Computed values

L12 Al$_{3}$Ho
functional: r²SCAN
E$_{f}$: -0.46 eV/atom

C15 Zn$_{2}$Zr (space group Fd$\bar{3}$m)
functional: r²SCAN
net spin moment: 0.37 μB per atom
expt.: saturation moment per atom 0.04 μB (magnetization measurement)

BiYCaSrO$_{6}$ (space group P$\bar{1}$)
functional: r²SCAN
ρ$_{calc}$: 6.04 g/cm3
energy relative to the most stable decomposition products: 3 meV per atom
energy of cohesion: 5.40 eV/atom

chalcopyrite CdSiSb$_{2}$
functional: Boltzmann equation in r²SCAN+rVV10
coherence fraction κ$_{C}$/(κ$_{P}$ + κ$_{C}$) at room temperature from r2SCAN BTE calculations: 1.69 %
ratio of maximum to minimum directional lattice thermal conductivity at room temperature from the Boltzmann transport equation with the r2SCAN functional: 1.12
lowest principal lattice thermal conductivity at room temperature from the phonon Boltzmann equation with r2SCAN force constants: 5.45 W/m-K
average phonon linewidth-to-frequency ratio at room temperature from the Boltzmann transport equation with r2SCAN: 1.00 %
mean κ$_{lat}$ at room temperature obtained by solving the phonon Boltzmann equation with r2SCAN force constants: 5.88 W/m-K

InPtY (space group P$\bar{6}$2m)
functional: r²SCAN
modulus of rigidity: 37 GPa
Young's modulus: 99 GPa

Ga$_{2}$SiTe (space group I$\bar{4}$2d)
functional: r²SCAN+rVV10 with independent particles and HSE06's gap
spread in the absorption edge across light polarizations: 0.12 eV
ion-clamped dielectric constant within the independent-particle approximation (IPA): 11.44
theoretical maximum solar cell efficiency for a film 500 nm thick: 17.2 %
linear absorption coefficient at a wavelength of 589 nm: 2.48 per μm

ScY$_{3}$O$_{6}$ (space group R3)
functional: HSE
calculated band gap E$_{g}$: 6.21 eV

LaP$_{7}$ (space group P2$_{1}$/c)
functional: HSE
calculated direct band gap: 1.56 eV
ρ$_{calc}$: 3.64 g/cm3
expt.: density 3.67 g/cm³ (single crystal, X-ray diffraction)

La2PtO4 (space group Cmce)
functional: HSE06 with independent particles, at long wavelengths
zero-frequency IPA birefringence from the HSE06 band structure: 0.209
HSE06 independent-particle refractive index in the long-wavelength limit: 2.25

ZrPb$_{2}$S$_{4}$ (space group Pbam)
functional: r²SCAN+rVV10
net spin moment: 0.00 μB per atom

In$_{3}$AsP$_{2}$ (space group Cc)
functional: r²SCAN
net spin moment: 0.00 μB per atom

YbTe (space group Fm-3m)
functional: r²SCAN
ρ$_{calc}$: 8.08 g/cm3
energy relative to the most stable decomposition products: -217 meV per atom
energy of cohesion: 3.97 eV/atom

schafarzikite-type CoSb$_{2}$O$_{4}$
functional: r²SCAN
compression modulus: 59 GPa

Cu$_{3}$SiS$_{4}$ (space group I$\bar{4}$2m)
functional: r²SCAN
net spin moment: 0.00 μB per atom

chalcopyrite CuGaTe2 (space group I-42d), temperature: 300
functional: Boltzmann equation in the hybrid HSE06
κ$_{l}$,avg (HSE06, T = 300 K): 9.92 W/m-K
lattice thermal conductivity along the least conductive direction at room temperature (BTE, HSE06): 9.76 W/m-K
highest-to-lowest directional ratio of lattice thermal conductivity κ$_{l}$ at room temperature obtained by solving the BTE with HSE06: 1.05
average fractional linewidth Γ/ω at room temperature from the HSE06 phonon BTE: 1.05 %
relative coherence contribution to the lattice thermal conductivity at room temperature (BTE, HSE06): 1.28 %
expt.: thermal conductivity 5.5 W/(m K) (polycrystal, 97% dense, 300 K, absolute steady-state method)

Bi$_{2}$O$_{2}$Te (space group I4/mmm)
functional: r²SCAN+rVV10
net spin moment: 0.00 μB per atom

In$_{3}$Zr$_{5}$Mg (11$\bar{2}$2) (space group P6$_{3}$/mcm)
functional: r²SCAN
E$_{surf}$: 1.56 J m-2

CdAg$_{2}$GeSe$_{4}$ (space group I$\bar{4}$), temperature: 600, bands: hse06, carriers: electrons, doping: 19
functional: strained cells' levels (r²SCAN, without spin-orbit coupling)
conduction-band deformation potential: 4.5 eV

Cu2MgSiSe4 (space group I-42m)
functional: HSE
calculated direct band gap: 2.02 eV
ρ$_{calc}$: 4.62 g/cm3
energy relative to the most stable decomposition products: -14 meV per atom
expt.: Cu2MgSiSe4 (orthorhombic, Pmn21): density 4.676 g/cm³ (single crystal, calculated from X-ray cell)

Cd$_{2}$HgSe$_{2}$S (space group Cmc2$_{1}$)
functional: strained cells' stresses (r²SCAN+rVV10)
longitudinal (P-wave) modulus fed into AMSET: 75 GPa

SrSiF$_{6}$ (space group R$\bar{3}$m)
functional: G0W0@r²SCAN
minimum vertical gap from one-shot GW before the excitonic correction: 12.96 eV

ilmenite-type LiAsO3 (space group R-3)
functional: HSE06+D3
calculated direct band gap: 6.48 eV
ρ$_{calc}$: 4.74 g/cm3
energy relative to the most stable decomposition products: -59 meV per atom
expt.: LiAsO3 (C2/c): density 3.66 g/cm³ (single crystal, pycnometry)

CrZnF$_{5}$ (10$\bar{2}$) (space group C2/c)
functional: r²SCAN+U
E$_{surf}$: 0.57 J m-2

NaGeBO4 (space group I-4), (103) surface
functional: r²SCAN
remark: may be polar
E$_{surf}$: 1.43 J m-2